formula & symmetry & case & experiment & theory & remark & result \\
\hline
AlHf3N2 & P63/mmc & - & - & r2SCAN & - & bulk modulus K 193 GPa \\
CrB-type NbB & Cmcm & (010) surface & - & RPA, on RPBE's structures & - & CO adsorption energy (RPA) -3.11 eV \\
Ag8Cd3ZrGe4Te12Se4 & Cm & - & - & HSE06 & - & calculated Eg 0.00 eV \\
Cd2GeSiP4 & I-4 & - & - & a search for surface states (r2SCAN) & may differ on a face or cut of like energy & calculated energy depth to which empty surface states extend into the bandgap 0.53 eV; calculated extension of filled surface states into the gap from the valence band edge 0.00 eV; calculated part of the energy gap Eg taken up by surface states 0.53 eV \\
chalcopyrite CaGeN2 & - & (301)-oriented surface & - & r2SCAN+rVV10 & may be polar & surface formation energy 1.86 J m-2 \\
Ag2SiS3 & P21/c & - & - & DD-r2SCANH with spin-orbit coupling & - & Eg^dir − Eg (DD-r2SCANH) 0.19 eV \\
Ag2CdSiTeS3 & Cm & C on S's site & - & the study of a defect (r2SCAN, along one configuration coordinate) & - & full width at half maximum of the defect emission at 300 K 0.26 eV; total Huang-Rhys (HR) factor of the defect centre 3.4 \\
CoNiAl2 & P4/mmm & - & - & r2SCAN & - & spin polarization of the current (negative for minority spin) 44 %; min. plasma freq. over all directions 5.56 eV; maximum plasma frequency over all directions 6.37 eV; resistivity × mean free path (ρλ) 9.7 10⁻¹⁶ Ω m²; best-axis ρλ product 8.9 10⁻¹⁶ Ω m²; resistivity × electron MFP, worst axis 11.9 10⁻¹⁶ Ω m² \\
BiSc3S6 & Pnma & - & - & r2SCAN+rVV10 & - & volume 21.9 Å³/atom \\
Cr2GeO5 & Cmcm & - & - & HSE06 & - & calculated Eg 3.62 eV \\
La(CN2)F & Cmcm & - & - & evGW0 & - & calculated Eg 5.87 eV \\
Sr3Ga2O6 & P21 & (100) surface & - & r2SCAN & - & surface formation energy 0.70 J m-2 \\
CuAu2SbO4 & P1 & - & - & the study of doping limits (r2SCAN, against HSE06's band edges) & - & p-type doping limit relative to the valence band maximum -0.07 eV \\
BaPd2In & Pnma & - & - & r2SCAN & - & D_calc 7.85 g/cm³; energy above the lowest-energy combination of other phases 43 meV/atom; atomisation energy per atom 3.81 eV atom⁻¹; Fermi-level density of states 0.44 per eV per atom \\
BaMgSi & P4/nmm & (001)-oriented surface & - & r2SCAN & on (001), N next to Ba, H to Ba and Si & dissociation barrier of adsorbed NH3 (r2SCAN) 0.69 eV; r²SCAN barrier height Eb for dissociative chemisorption of gaseous NH3 0.21 eV; ETS(NH3 dissociation, r²SCAN) 0.208 eV \\
wurtzite GaP & P63mc & - & GaP (wurtzite, P63mc): band gap = 2.13 eV (nanostructure, 4 K) & HSE06 & - & calculated Eg 2.20 eV \\
Hf2Ta3Si4 & P21/c & - & - & r2SCAN & - & magnetic moment per atom 0.00 μB/atom \\
Tl2ZnSiTe4 & I-42m & (110)-oriented surface & - & r2SCAN+rVV10 & - & E_vac − E_VBM 4.56 eV \\
Pt5Ge & C2/m & - & - & LDA & - & D_calc 19.63 g/cm³; energy above the lowest-energy combination of other phases 24 meV/atom; Fermi-level density of states 0.74 per eV per atom \\
MnSnF4 & P-1 & (001)-oriented surface & - & r2SCAN+U & - & surface formation energy 0.17 J m-2 \\
PbPd2O4 & I41/a & - & - & r2SCAN & - & magnetic moment per atom 0.00 μB/atom \\
LaNi5In & P63/mmc & - & - & r2SCAN & - & enthalpy of formation -0.26 eV atom⁻¹ \\
Al2CS & R-3m & - & - & r2SCAN & - & volume 15.8 Å³/atom \\
Ni8Zn & I4/mmm & - & - & r2SCAN & - & magnetic moment per atom 0.52 μB/atom \\
ZrTi2O & Cmmm & - & - & the RPA on formation and cohesion (on r2SCAN's orbitals) & - & cohesive energy E_coh from ACFDT-RPA 5.90 eV atom⁻¹ \\
Nb15CdB16 & Cmm2 & - & - & r2SCAN & - & rigidity modulus 187 GPa; Young's modulus E 453 GPa \\
CoNbTe2 & P21/c & - & - & r2SCAN+rVV10 & - & interlayer slip barrier per unit area 5.04 meV Å⁻²; energy barrier for interlayer sliding at the more resistant gap if two exist 5.04 meV Å⁻² \\
MgAu5Ga & P4/mmm & (111)-oriented surface & - & r2SCAN & - & surface formation energy 0.85 J m-2 \\
Bi10Te3 & R-3m & - & - & r2SCAN+rVV10 & - & volume 35.3 Å³/atom \\
Ag7CuGa8Te8S8 & P1 & - & - & HSEsol & - & calculated Eg 1.56 eV \\
LaLuO2 & R-3m & (10-14)-oriented surface & - & r2SCAN & - & vacuum work function 2.81 eV \\
hexagonal Ni3In & - & - & - & r2SCAN & - & volume 12.7 Å³/atom \\